DFT results

At the SevenNet-l3i5+D3(BJ) (machine-learned potential) level, ordered Sn0.25Si0.75O2 (space group P3m1, no. 156) shows a cell volume per atom of 20 Å³/atom.
At the DFT-PBEsol level, ZrGeO4 (zirconium germanate) (space group I-4m2, no. 119) (P = 8 GPa) shows a cell volume per atom of 12 Å³/atom. When ZrGeO4 (I41/a) at ambient pressure is measured, the volume is 10.41 Å³/atom (diffraction).
At the DFT-PBEsol level, Al3Cu2Rh (space group Fmm2, no. 42) (P = 10 GPa) shows a cell volume per atom of 13 Å³/atom.
At the DFT-PBE level, TaSbO5 (space group Cmcm) shows a cell volume per atom of 19 Å³/atom.